Task: estimate the r2SCAN meta-GGA result for hexagonal PdSr<sub>2</sub> (P-62m).
Answer: volume 32.5 Å³/atom

Q: What does r2SCAN meta-GGA give for hexagonal B<sub>2</sub>Mn<sub>3</sub>Y (P6/mmm)?
A: The volume is 12.3 Å³/atom.

Task: estimate the r2SCAN meta-GGA result for NaSi6 (Cmcm).
Answer: volume 19.0 Å³/atom

Task: estimate the r2SCAN meta-GGA result for monoclinic C<sub>3</sub>Na<sub>2</sub>O<sub>9</sub>Tl<sub>4</sub> (Cm).
Answer: volume 16.6 Å³/atom

Q: What does r²SCAN+rVV10 give for CsAc2CuS4 (Cmcm)?
A: The volume is 29.0 Å³/atom.

Task: estimate the r²SCAN+rVV10 result for rhombohedral PbSe<sub>2</sub>Sn (R3m).
Answer: volume 30.8 Å³/atom

Task: estimate the r²SCAN+rVV10 result for tetragonal Fe<sub>2</sub>LiS<sub>4</sub>V (P-42m).
Answer: volume 19.4 Å³/atom

Task: estimate the r2SCAN meta-GGA result for orthorhombic PbS<sub>3</sub>Sn (Cmce).
Answer: volume 29.3 Å³/atom

Task: estimate the r²SCAN+rVV10 result for rhombohedral BCuO<sub>2</sub> (R-3m).
Answer: volume 7.5 Å³/atom

Q: What does r2SCAN meta-GGA give for cubic Au<sub>3</sub>Cd (Pm-3n) (no spin)?
A: The volume is 18.7 Å³/atom.
Measurements on Au3Cd (P4/mmm) find a volume of 17.46 Å³/atom (diffraction).

Q: What does r²SCAN+rVV10 give for tetragonal LaOPZn (P4/nmm)?
A: The volume is 17.9 Å³/atom.

Task: estimate the HSE06 hybrid DFT result for cubic Ba<sub>2</sub>HfO<sub>6</sub>Si (Fm-3m).
Answer: volume 12.3 Å³/atom

Task: estimate the r²SCAN+rVV10 result for trigonal Ge<sub>2</sub>Sb<sub>2</sub>Sn<sub>3</sub>Te<sub>8</sub> (P-3m1).
Answer: volume 30.6 Å³/atom

Task: estimate the DFT (PBE) result for tetragonal B<sub>3</sub>Cs<sub>2</sub>F<sub>12</sub>Tl (P-4m2).
Answer: volume 18.4 Å³/atom

Task: estimate the r2SCAN meta-GGA result for hexagonal Al<sub>2</sub>BPd<sub>6</sub> (P-62m).
Answer: volume 13.5 Å³/atom

Task: estimate the r²SCAN+U result for orthorhombic CrO<sub>4</sub>Ti (Pmn2<sub>1</sub>).
Answer: volume 10.9 Å³/atom

Q: What does DFT (PBE) give for Cs2SrCaBi2 (P-4m2)?
A: The volume is 48.9 Å³/atom.

Task: estimate the r²SCAN+U result for orthorhombic FFeO (Imma).
Answer: volume 25.6 Å³/atom

Q: What does r2SCAN meta-GGA give for orthorhombic B<sub>2</sub>CMo<sub>3</sub> (Cmmm)?
A: The volume is 10.4 Å³/atom.

Task: estimate the r2SCAN meta-GGA result for rhombohedral CoMn<sub>2</sub>NbO<sub>6</sub> (R3).
Answer: volume 10.8 Å³/atom

Task: estimate the r2SCAN meta-GGA result for KPt2Be2 (I4/mmm).
Answer: volume 19.7 Å³/atom

Task: estimate the r²SCAN+D4 result for monoclinic AuBrO (P2<sub>1</sub>/c).
Answer: volume 20.6 Å³/atom

Q: What does r2SCAN meta-GGA give for tetragonal K<sub>3</sub>Se<sub>6</sub>Ta (P-42m)?
A: The volume is 32.6 Å³/atom.

Q: What does r2SCAN meta-GGA give for orthorhombic CsKTe (Pbca)?
A: The volume is 45.3 Å³/atom.